First-principles data

HfIr3Rh3As4 (space group Amm2), -2% biaxial strain in the (100) plane by PBE => V/N 16 Å^3/atom
Mg-Ag compound MgAg2 (space group Cmcm), at 8 GPa by PBEsol => V/N 16 Å^3/atom
Pt3PdGe2Si2 (space group Pm) by PET-OMAD-S (machine-learned potential) => V/N 15 Å^3/atom
ZrNF (space group F-43m) by PET-MAD-S 1.6 (machine-learned potential) => V/N 12 Å^3/atom
titanium palladium silicide (TiPdSi4) (space group F222), at 20 GPa by CHGNet 0.3.0 (machine-learned potential) => V/N 13 Å^3/atom
Ag-Pd-Au-Sn compound AgPd6AuSn4 (space group C2/m), -1% biaxial strain in the (001) plane by PBEsol => V/N 17 Å^3/atom
Ta6NbC7 (space group Immm), -2% biaxial strain in the (010) plane by PET-OMat-S (machine-learned potential) => V/N 11 Å^3/atom
MoSi2-type Au2Al by MS2 => V/N 16 Å^3/atom
Pb5Si2C3 (space group Cm) by PBEsol => V/N 21 Å^3/atom
ordered HgS0.75Te0.25 (space group P-4m2), Pmm2 order by Stillinger-Weber (force field) => V/N 27 Å^3/atom
TaNbCN (space group P3m1), +1% biaxial strain in the (0001) plane by PBE => V/N 11 Å^3/atom
ordered MgS0.5Se0.5 (space group R3m) by PW91 => V/N 25 Å^3/atom
Si-II by LDA => V/N 15 Å^3/atom [expt.: Si (Fd-3m): volume = 20.02 Å³/atom (298 K, diffraction)]
TiVGe4 (space group F222), -1.6% biaxial strain in the (001) plane by LDA => V/N 14 Å^3/atom
CSiO4 (space group I41md), +2.4% uniaxial strain along [110] by PBEsol => V/N 10 Å^3/atom
CuAu-type LiBi by CHGNet 0.3.0 (machine-learned potential) => V/N 25 Å^3/atom
barium lead sulfide (BaPbS2) (space group R-3m) by PBEsol => V/N 29 Å^3/atom
NbWSn2S8 (space group P3m1), at 6 GPa by rev-vdW-DF2 => V/N 18 Å^3/atom
Mn-Fe-Ni compound MnFeNi2 (space group Pmmm) by MACE-MPA-0 (machine-learned potential) => V/N 12 Å^3/atom
manganese silicide (MnSi2) (space group I4/mcm) by r²SCAN => V/N 12 Å^3/atom
lanthanum aluminum oxide (LaAlO3) (space group Imma) by PBEsol => V/N 11 Å^3/atom [expt.: LaAlO3 (Pm-3m): volume = 11.11 Å³/atom (diffraction)]
PbSiC2 (space group P6_3mc) by PET-OMat-S+D3(BJ) (machine-learned potential) => V/N 14 Å^3/atom
K2NaMnF6 (space group I4/mmm), +1.2% biaxial strain in the (001) plane by PBE => V/N 15 Å^3/atom
tantalum niobium nitride (Ta3Nb4N7) (space group I4/mmm), I4/mmm order with 38% unlike pairs by PET-OMat-S (machine-learned potential) => V/N 11 Å^3/atom
alumotantite (AlTaO4) by PET-MAD-S 1.6 (machine-learned potential) => V/N 10 Å^3/atom [expt.: volume = 10.06 Å³/atom (diffraction)]
ordered In0.75Ga0.25P (space group Cm) by r²SCAN => V/N 24 Å^3/atom
Sc4AlN5 (space group R-3m), +2.4% biaxial strain in the (0001) plane by PET-OMAD-S (machine-learned potential) => V/N 11 Å^3/atom
C11b Cr2Al by LAK => V/N 13 Å^3/atom
lithium cobalt oxide (Li8CoO6) (space group P6_3cm) by PBE => V/N 10 Å^3/atom
zinc oxide (ZnO) (space group P4/mmm), -2% biaxial strain in the (001) plane by rev-vdW-DF2 (remark: doubtful) => V/N 14 Å^3/atom [expt.: unstrained ZnO (P63mc): volume = 11.90 Å³/atom (293 K, diffraction)]
In5Al3P7As (space group Cm), -1.5% biaxial strain in the (001) plane by GFN1-xTB (tight binding) => V/N 24 Å^3/atom
ordered Hg0.25Cd0.75S0.5Te0.5 (space group P3m1) by PET-OMat-S (machine-learned potential) => V/N 31 Å^3/atom